Calculated properties

PBEsol predicts that Au6InSb (#25) (+3% uniaxial strain along [100]) has a strain energy per atom of 3.213 meV/atom and a uniaxial stress (tension positive) of 2.135 GPa. r2SCAN predicts that Hf5TaSiC3 (P3m1) has an optical reflectance for 589 nm light of 51.61 %, an index of refraction at 589 nm of 3.393 and an index of refraction at 193 nm of 1.631. vdW-DF2 gives Fe4IrRhSi2 (#115) a net magnetization of 1.21 μB/atom. r2SCAN+rVV10 gives Ta7Ir (Pm-3) a density of states within about 0.2 eV of the Fermi energy of 0.793 states/eV per atom. LAK gives Pb3In4O9 (R32) a hole effective mass (harmonic mean over directions) of 1.708 mₑ. r2SCAN predicts that NbV4Rh5 (P4/mmm) (+2.4% uniaxial strain along [100]) has a density of states within about 0.2 eV of the Fermi energy of 1.073 states/eV per atom, a strain energy per atom of 7.420 meV/atom and a uniaxial stress (tension positive) of 6.621 GPa. SevenNet-0 (machine-learned potential) gives RuCo7 (#47) a heat of formation of 0.06 eV per atom. HSE06 predicts that CrIr2 (#8) has a mean atomic volume of 13.1 Å^3/atom. MACE-MPA-0 (machine-learned potential) gives La6Al2NO (#225) a bulk modulus of 66 GPa. PBEsol predicts that TiAlCu3 (#160) (R3m order with 57% unlike pairs) has a net magnetization of 0.05 μB/atom. r2SCAN gives BaNbSb2O8 (#164) a density of states within about 0.4 eV of the Fermi energy of 0.193 states/eV per atom. r2SCAN gives V2Fe3Ni3 (#47) (remark: doubtful) a net magnetization of 0.45 μB/atom. HSE06 predicts that Mg2NiAl (P63/mmc) (-0.75% uniaxial strain along [1-100]) has a mean atomic volume of 16.6 Å^3/atom. PBEsol predicts that Ca2Zn6SiGe (Amm2) has a calculated band gap Eg of 0.00 eV. SevenNet-l3i5 (machine-learned potential) gives Cu4Cd2SnSiS2Se6 (Cm) (+3% uniaxial strain along [001]) a mean atomic volume of 23.5 Å^3/atom. HSE06 gives magnesium cyanamide (MgCN2) (#166) (-1.5% biaxial strain in the (11-20) plane, other dimensions held) a mean nearest-neighbour (NN) spacing of 1.452 angstrom, a minimum first-shell distance around Mg of 2.164 angstrom and a d_max from Mg to its first coordination shell of 2.180 angstrom. r2SCAN gives rubidium lithium molybdate (RbLiMoO4) (#173) a heat of formation of -2.31 eV per atom. r2SCAN+rVV10 predicts that Pb3Cl2Br4 (#164) (on the lattice of Sn3Cl2Br4) has a mean nearest-neighbour (NN) spacing of 2.965 angstrom and a Pb-site bond length averaged over the 6 nearest neighbours of 2.980 angstrom. GW (G₀W₀@PBE) gives InAlPAs (Pmm2) a calculated lowest direct band-gap energy E_dir of 1.671 eV. r2SCAN+D3(BJ) predicts that TiSn3S6Te2 (#156) has a mean atomic volume of 24.2 Å^3/atom. HISS gives NiAs-type beryllium selenide (at 6 GPa) a calculated band gap Eg of 1.27 eV. Experiment gives BeSe (adamantine, F-43m) at ambient pressure a band gap of 4.3 eV (300 K). r2SCAN gives TaMoSi (P-62m) a heat of formation of -0.56 eV per atom. HSE06 predicts that RuGaCl6 (#148) (-3% biaxial strain in the (0001) plane) has a maximum spin magnetic moment on a single atom of 0.796 μ_B, a strain energy per atom of 8.561 meV/atom and a half-trace of the in-plane stress tensor (compression negative) of -2.367 GPa. PBEsol gives AlB2-type CrB2 (P6/mmm) (-1.5% biaxial strain in the (0001) plane) a density of states within about 0.2 eV of the Fermi energy of 0.733 states/eV per atom, an average Fermi velocity of 2.899 10⁵ m/s, a spin polarization ratio near the Fermi energy of 48.61 %, a maximum spin magnetic moment on a single atom of 0.747 μ_B, a MAE (positive for easy axis) of 0.011 meV/atom and a MCA energy density (+ easy axis, − easy plane) of 0.232 MJ/m³. Experimentally, CrB2 (P6/mmm) has an ordered moment of 0.5 μB (for Cr, in a cycloidal order, by neutron scattering, on a very thin sample). HSE06+BSE predicts that tetragonal potassium niobate has an exciton binding energy (lowest direct state) of 0.489 eV, a lowest bright exciton energy of 3.402 eV and a n at 589 nm including e–h interaction of 2.387. Experiment gives KNbO3 (Amm2) a refractive index of 2.3. WC predicts that L12 FePd3 (spins ferromagnetic) has a density of states within about 0.4 eV of the Fermi energy of 0.966 states/eV per atom, a spin polarization ratio near the Fermi energy of -48.41 % and a maximum spin magnetic moment on a single atom of 3.328 μ_B. When FePd3 (AuCu3 type, Pm-3m) is measured, the ordered moment is 2.73 μB (for Fe, literature value, atomic order possibly incomplete). PBEsol+D3(BJ) predicts that C10H7F2N3O (#2) (at 2 GPa) has a calculated lowest direct band-gap energy E_dir of 3.011 eV. LDA gives L21 MnCo2Ge (-1% biaxial strain in the (111) plane) a density of states within about 0.2 eV of the Fermi energy of 0.315 states/eV per atom, an average Fermi velocity of 5.112 10⁵ m/s, a spin polarization ratio near the Fermi energy of 93.67 % and a maximum spin magnetic moment on a single atom of 3.218 μ_B. Experiment gives unstrained MnCo2Ge (Fm-3m) an ordered moment of 3.25 μB (for Mn, XMCD). optB88-vdW predicts that PbGe2SeTe2 (#71) (remark: doubtful) has an average electron effective mass of 0.13 mₑ. PBEsol predicts that iridium monosilicide (IrSi) (#14) has a calculated band gap Eg of 0.00 eV. r2SCAN+D3(BJ) gives 1T-tin diselenide (#164) (+1.5% biaxial strain in the (10-10) plane, other dimensions held) an average electron effective mass of 0.35 mₑ. When SnSe2 (P-3m1) is measured, the electron mass is 0.4 m_e (single crystal, effective mass, n-type, uncertainty 0.2). rVV10 predicts that C52H46O4 (#2) (at 2 GPa) has a mean atomic volume of 8.2 Å^3/atom. In the lab, C52H46O4 (P-1) at ambient pressure shows a volume of 9.51 Å³/atom (100 K, diffraction).